Calculations on RbZnP (space group P63/mmc) with HSEsol yield a computed smallest direct band-gap energy E_g,dir of 1.43 eV, a mass per unit volume of 3.94 g/cc and a ΔE vs. competing phases of -75 meV atom⁻¹.
Calculations on YNiSn (space group F-43m) (no spin) with r2SCAN meta-GGA yield a cell volume per atom of 21.8 Å³/atom. Experiment gives YNiSn (Pnma) a volume of 20.23 Å³/atom (diffraction).
Calculations on K2MgPdF6 (space group P4/mmm) with r2SCAN meta-GGA yield a mass per unit volume of 3.77 g/cc, a ΔE vs. competing phases of 17 meV atom⁻¹ and a cohesive energy of 4.10 eV per atom.
Calculations on ZrI4 (space group C2/c) with r2SCAN+rVV10 yield a mass per unit volume of 4.88 g/cc, a ΔE vs. competing phases of -124 meV atom⁻¹ and a cohesive energy of 3.42 eV per atom. Experiment gives ZrI4 (cubic, Pa-3) a density of 4.85 g/cm³. Experiment gives ZrI4 (phase not stated) a cohesive energy of 3.13 eV per atom (heats of formation).